{"formula": "CoMo2Ni3GeSi5", "sg": "P4mm", "xc": "GGA-PBEsol", "volume [Å³/atom]": 12.4}
{"formula": "FeCo2Cd", "sg": "P4/mmm", "xc": "GGA-PBEsol", "formation energy [eV/atom]": 0.31}
{"formula": "ScMnGe", "sg": "Pnma", "xc": "r²SCAN", "remark": "not the ground state", "net magnetic moment [μB/atom]": 1.19}
{"formula": "InGa₃N₃Sb", "sg": "Cm", "case": "-1.2% biaxial strain parallel to (001)", "xc": "r²SCAN", "volume [Å³/atom]": 18.5}
{"formula": "HfSnS₂Se₂", "sg": "Cm", "xc": "r2SCAN+rVV10", "remark": "without LO-TO splitting", "highest zone-center phonon frequency [cm-1]": 316}
{"formula": "MnFeGa", "sg": "Pnma", "xc": "N12", "density of states within about 0.4 eV of the Fermi level [states/eV per atom]": 0.769, "spin polarisation near the Fermi level [%]": -6.16, "largest spin moment on one atom [μB]": 2.754}
{"formula": "ordered Mo₂.₅W₀.₅Ru₂", "sg": "P4/mmm", "xc": "r²SCAN", "remark": "doubtful: the cell is unstable against strain in DFT", "elastic constant C11 [GPa]": 257.7, "elastic constant C12 [GPa]": 381.5, "elastic constant C13 [GPa]": 209.7, "elastic constant C33 [GPa]": 385.7, "elastic constant C44 [GPa]": 106.5}
{"formula": "TiCo₄Pt", "sg": "F-43m", "xc": "LDA", "net magnetic moment [μB/atom]": 0.78}
{"formula": "D1a WNi₄", "case": "-1.5% biaxial strain parallel to (110)", "xc": "PET-OMAD-S (machine-learned potential)", "volume [Å³/atom]": 11.1, "measured": "unstrained WNi4 (I4/m): volume = 11.67 Å³/atom (diffraction)"}
{"formula": "Cd₂Sc₃AlO₈", "sg": "R-3m", "xc": "GGA-PBEsol", "formation energy [eV/atom]": -2.80}
{"formula": "Nb2V2B3", "sg": "C2/m", "xc": "HSE", "bulk modulus [GPa]": 206}
{"formula": "beta-Y2NCl3", "sg": "C2/m", "case": "-1.2% uniaxial strain along [010]", "xc": "HSE", "theoretical band gap [eV]": 3.11}
{"formula": "GaB₃N₂P₂", "case": "isolated sheet, uniaxially strained in-plane by -2%, normal to a shortest lattice vector", "xc": "LDA", "remark": "doubtful: the cell may not be fully relaxed", "theoretical smallest direct gap [eV]": 2.063}
{"formula": "CePt2Zn3", "sg": "P6/mmm", "case": "-3% biaxial strain in the (0001) plane", "xc": "GGA-PBEsol", "remark": "doubtful", "net magnetic moment [μB/atom]": 0.00}
{"formula": "AgAuCu₃In", "sg": "P-3m1", "case": "ordered, space group P-3m1, 0% unlike pairs", "xc": "AM05", "remark": "doubtful: it includes the strain energy of another functional's geometry", "formation energy [eV/atom]": 0.02}
{"formula": "Ru₂AgCu₃", "sg": "Amm2", "case": "uniaxial strain ε = +1.5% along [001]", "xc": "GGA-PBEsol", "density of states within about 0.2 eV of the Fermi level [states/eV per atom]": 1.127, "energy relative to the unstrained cell [meV/atom]": 1.421, "uniaxial stress, positive in tension [GPa]": 2.157}